orthorhombic Ta2O5 (Pmmn) by PBE => static εr 47; vs observed: Ta2O5 (phase not stated): static permittivity = 25 (bulk material)
B2PN, sheet by HSE03 => electron affinity χ 2.9 eV
monoclinic Bi3AsSeTe5 (Cm) by PET-OMAD-S (machine-learned potential) => volume per atom 31 Å³/atom
trigonal Y2ScN3 (P-3m1) by MACE-MPA-0 (machine-learned potential) => volume per atom 14 Å³/atom
cubic SnRbBr3 (Pm-3m) by TPSS => volume per atom 40 Å³/atom
trigonal SrSiP2 (P3m1) by rVV10 (remark: doubtful) => N(E) within ~0.2 eV of EF 0.258 states/eV per atom
rhombohedral Al5B2N7 (R3m) by PET-OMat-S (machine-learned potential) => compression modulus 214 GPa
CuAu-I Al0.5Ga0.5As by GFN1-xTB (tight binding) => volume per atom 23 Å³/atom
trigonal ordered W0.5Mo0.5N (P3m1) by PBE => formation energy -0.1 eV per atom
γ''-FeN, biaxially strained by +1.2% in the (001) plane by PBE => frequency of the lowest Γ-point optical mode (negative values denote imaginary frequencies) 615.9 1/cm
trigonal HgMnS2 (P3m1) by r2SCAN (remark: not the ground state) => highest spin moment of any atom 4.245 μB
Nb2O5 (Cmmm), -2.4% uniaxial strain along [100] by HSE06@PBE => calculated energy band gap 3.5 eV; vs observed: unstrained Nb2O5 (phase not stated): band gap = 3.4 eV (approximate)
α-Si3N4, biaxially strained by -1% in the (0001) plane by GFN1-xTB (tight binding) => volume per atom 11 Å³/atom; vs observed: unstrained Si3N4 (P31c): volume = 10.49 Å³/atom (diffraction)
PdNi3Ge2Si2 (Pm), +1% biaxial strain in the (001) plane by PBE => volume per atom 14 Å³/atom
In3AlP2As2 (R3m) by PBE => formation energy -0.3 eV per atom
rhombohedral Fe4O3S3 (R32) by TPSS (remark: not the ground state) => N(E) within ~0.2 eV of EF 0.745 states/eV per atom, spin polarization near the Fermi level 3.98 %, highest spin moment of any atom 3.511 μB
cubic InB3P4 (P-43m) by PET-OMAD-S (machine-learned potential) => Voigt–Reuss–Hill shear modulus 70.71 GPa, E_VRH 178.6 GPa, elastic constant C11 202.3 GPa, elastic constant C12 86.91 GPa, elastic constant C44 80.98 GPa, isotropic Poisson ratio (VRH) 0.263
Al4P2AsSb (P-42m) by SevenNet-0 (machine-learned potential) => frequency of the lowest Γ-point optical mode (negative values denote imaginary frequencies) 92.51 1/cm
orthorhombic ordered PbS0.5Te0.5 (Pmm2), biaxially strained by -3% in the (100) plane by GLLB-SC (remark: doubtful) => hole effective mass mh* harmonically averaged over directions 0.229 mₑ
hexagonal GaTi2Si (P6_3/mmc) by PBEsol => density ρ 4.810 g/cc, mean NN distance 2.524 Å, lattice parameter a 3.356 Å, cell parameter along the c axis 13.70 Å, ⟨dNN⟩ (Si site, 6-fold coordination) 2.458 Å
hexagonal MoSeTe (P-6m2), biaxially strained by +2% in the (0001) plane by rev-vdW-DF2 => average in-plane normal stress (+ tensile, − compressive) 3.280 GPa
tetragonal ordered PbZr0.5Ti0.5O3 (P4mm), at 2.5 gigapascals by r2SCAN => volume per atom 13 Å³/atom
monoclinic HfSi2GeO8 (P2/m) by MACE-MPA-0+D3(BJ) (machine-learned potential) => volume per atom 9 Å³/atom
HfMoCN (P3m1) by WC => N(E) within ~0.2 eV of EF 0.691 states/eV per atom, Fermi velocity averaged over the Fermi surface 3.187 10⁵ m/s
cubic TiBaO3, biaxially strained by -1.5% in the (001) plane by MACE-MPA-0 (machine-learned potential) (remark: without LO-TO splitting) => maximum zone-center phonon frequency (no LO-TO splitting) 461 1/cm; vs observed: unstrained TiBaO3 (P4mm): highest zone-centre phonon = 519 cm⁻¹ (polycrystal, Raman)
Bi2Te3, sheet by PBE (remark: doubtful) => hole effective mass mh* harmonically averaged over directions 0.530 mₑ
Sb2Te3, two-dimensional crystal, uniaxial Δa/a0 = -1.6%, with a the shortest lattice vector by PET-OMat-S (machine-learned potential) => frequency of the lowest Γ-point optical mode (negative values denote imaginary frequencies) 44.60 1/cm
ReMo3Te8 (Imm2) by rev-vdW-DF2 => volume per atom 25 Å³/atom
cubic perovskite HfCaO3 by PBEsol => calculated energy band gap 3.6 eV
YScGaN3 (P3m1) by r2SCAN (remark: doubtful: it includes the strain energy of another functional's geometry) => formation energy -1.4 eV per atom
ZrBr2, two-dimensional crystal by LDA => formation energy -1.7 eV per atom
tetragonal InP (I4/mcm) by PBE => N(E) within ~0.2 eV of EF 0.600 states/eV per atom